First-principles data

[PBE] PbZrSr2O6 (P4/mmm, #123): calculated band gap = 0.81 eV
[GW (G0W0 from PBE)] MoSnS4 (P-6m2, #187), +4.5% uniaxial strain along [0001]: calculated band gap = 0.53 eV
[PBE0] Ge2SnN4 (R3m, #160): calculated band gap = 2.62 eV
[PBE] silver aluminum telluride (P-3m1, #164): calculated band gap = 0.00 eV; vs observed: AgAlTe2 (I-42d): band gap 2.27 eV (300 K, room-temperature measurement quoted from Tell et al.)
[rSCAN] PdAg2O2 (Immm, #71): calculated band gap = 0.25 eV
[HSE06@PBE] YNaSeTe (R3m, #160): calculated band gap = 2.13 eV
[r²SCAN] MoNb4N5 (R-3m, #166), at 5 GPa: calculated band gap = 0.00 eV
[GW (G0W0 from PBE)] PtSnS4 (P2/m, #10), +1% biaxial strain in the (100) plane: calculated band gap = 1.40 eV
[LDA] RbYSn2O6 (I-42m): calculated band gap = 1.19 eV
[LDA] Mn4GaAlB4 (C2/m), +0.5% biaxial strain in the (010) plane: calculated band gap = 0.00 eV
[TPSS] BaCsI3 (Pm-3m, #221): calculated band gap = 3.95 eV
[GLLB-SC] CdZnS2 (P3m1): calculated band gap = 2.72 eV
[rSCAN] MoWSe4 (P-3m1, #164), +4.5% biaxial strain in the (0001) plane: calculated band gap = 0.43 eV; vs observed: Mo0.5W0.5Se2 (monolayer, P63/mmc): optical gap 1.63 eV (monolayer, 12 K, photoluminescence)
[LDA] Al2InP3 (I-4m2, #119), on the lattice of InAl2As3: calculated band gap = 1.38 eV
[PBE0] Pb2AgCsI6 (P4/mmm, #123): calculated band gap = 2.15 eV
[PBEsol] Al2B2N3P (Amm2, #38) (remark: doubtful: the gap is so narrow that the bands may be crossed or inverted): calculated band gap = 0.03 eV
[HSE06@PBE] InGa5N6 (P31m), +1% biaxial strain in the (10-10) plane: calculated band gap = 2.43 eV
[PBEsol] CoMnCS (Pmn21): calculated band gap = 0.00 eV
[PBE] D019 Fe3Sn (P63/mmc), +0.5% biaxial strain in the (0001) plane: calculated band gap = 0.00 eV
[PBE] Al5Rh4Pt (P4/m, #83): calculated band gap = 0.00 eV
[HSE06] AlGa2InAs4 (Cm, #8), +0.75% uniaxial strain along [001]: calculated band gap = 1.49 eV
[r²SCANh] ScGa2B3N6 (R3, #146), at 3 GPa: calculated band gap = 2.30 eV
[SCAN] iridium monosilicide (Pm-3m, #221): calculated band gap = 0.00 eV
[HSE06] BiSbSe3, two-dimensional structure: calculated band gap = 1.18 eV
[HSE06@PBE] GaIn2P3 (Imm2, #44), -1.6% uniaxial strain along [001]: calculated band gap = 1.58 eV
[PBE+D3(BJ)] AlB2As3 (P-3m1): calculated band gap = 0.00 eV
[PBEsol] calcium zirconate (Pnma, #62): calculated band gap = 2.33 eV
[PBE+D3(BJ)+U] 2H-AuAlO2 (P63/mmc): calculated band gap = 0.68 eV
[HSE06] MoSeTe (P-6m2, #187), +2.25% biaxial strain in the (0001) plane: calculated band gap = 0.65 eV
[vdW-DF] Pd6FeMn (P4/mmm, #123), on the lattice of MnFeNi6: calculated band gap = 0.00 eV
[HSE06@PBE] Al2Y3InN6 (Cm, #8): calculated band gap = 2.46 eV
[LDA] tin disulfide (I4/m, #87), -0.75% uniaxial strain along [001]: calculated band gap = 0.24 eV; vs observed: unstrained SnS2 (hexagonal, P-3m1): band gap 2.22 eV (300 K)